Simulation summary

Bi2InSb3S9, nanosheet by PET-MAD-S 1.6 (machine-learned potential) → enthalpy of formation -0.39 eV per atom
In2AlGaSb4 [P3m1] by PBE+D3(BJ) (remark: doubtful: it includes the strain energy of another functional's geometry) → enthalpy of formation -0.04 eV per atom
InGa2Al3As6 [Pm] by PBEsol → electron effective mass m* 0.06 m₀
ordered ZrS1.5Se0.5 [P3m1] by PBE+D3(BJ) → enthalpy of formation -1.59 eV per atom
AgGaSSe, nanosheet by HSEsol (remark: doubtful: this k-mesh is coarse for a metal) → electron work function 5.57 eV
SnGe6SeTe6 [Cm], under uniaxial strain of +3% in the [100] direction by PET-OMat-S (machine-learned potential) → average volume per atom 29.0 Å3/atom
NiCo2S4 [Fd-3m] by PBEsol → unit-cell edge length a 9.193 Å, density 5.212 g/cm^3, nearest-neighbor distance averaged over all atoms 2.159 Å, min. S–1NN distance 2.135 Å, maximum first-shell bond length around sulfur 2.218 Å; vs experiment: a = 9.384 Å (powder)
ordered Ge0.5Si0.5O2 [Pnc2] by r2SCAN → enthalpy of formation -2.32 eV per atom
SrPbTi2O6 [I-42m], (001)-plane biaxial strain: +1% by PBEsol (remark: doubtful) → hole effective mass (harmonic mean over directions) 1.509 m₀
PdPbBi [I4mm], (001)-plane biaxial strain: +1.5% by PBE+D3(BJ) → N(EF) 0.429 states/eV per atom, mean Fermi velocity ⟨vF⟩ 8.534 10⁵ m/s, E_strain 3.578 meV/atom, direction-averaged in-plane stress σip (positive for tension) 1.562 GPa
Mg5Cd3S8 [P-4] by PBE → calculated bandgap 2.50 eV
W2SSeTe2 [P3m1], +3% biaxial strain in the (0001) plane, other dimensions held by GLLB-SC → calculated minimum vertical band gap 0.821 eV
Cs2YAgCl6 [Fm-3m], +2% biaxial strain in the (001) plane by PET-OMAD-S (machine-learned potential) → average volume per atom 30.2 Å3/atom
InSbSeTe2, nanosheet, +3% in-plane biaxial strain by PBE → lowest optical-branch frequency at the BZ center (negative for an imaginary mode) -25.28 cm⁻¹
HfTi2VO8 [Pm], under uniaxial strain of +0.8% in the [100] direction by PET-OMat-S+D3(BJ) (machine-learned potential) → E_strain 0.340 meV/atom, uniaxial stress σ (positive in tension) 1.217 GPa
HfV2IrO8 [C2/m] by TPSS → magnetic moment per atom 0.08 Bohr magnetons per atom
Cu2MgSiO4 [P-3m1] by SevenNet-l3i5 (machine-learned potential) → average volume per atom 10.9 Å3/atom
CsLiPb2Cl6 [P4/mmm], at 1.5 GPa by PBE → relative change in volume ΔV/V0 -6.192 %
TiSSe [P-3m1] by GFN1-xTB (tight binding) (remark: doubtful: it relaxed to a cell whose proportions differ from the given one's by over 8%) → average volume per atom 18.0 Å3/atom
Rb2VMo3O12 [C2] by r2SCAN → largest local magnetic moment (spin contribution) 0.920 μB
MnVO4 [Cmmm] by PW91 → magnetic moment per atom 0.56 Bohr magnetons per atom
SiWO5 [Pm], (001)-plane biaxial strain: +1.5% by PBEsol (remark: doubtful) → electron effective mass m* 1.73 m₀
In2AlN3 [P-3m1], at 8 GPa by r2SCAN (remark: doubtful) → hole effective mass (harmonic mean over directions) 0.679 m₀
Au5HCl4 [I4/mmm], at 4.5 GPa by rVV10 → average volume per atom 21.1 Å3/atom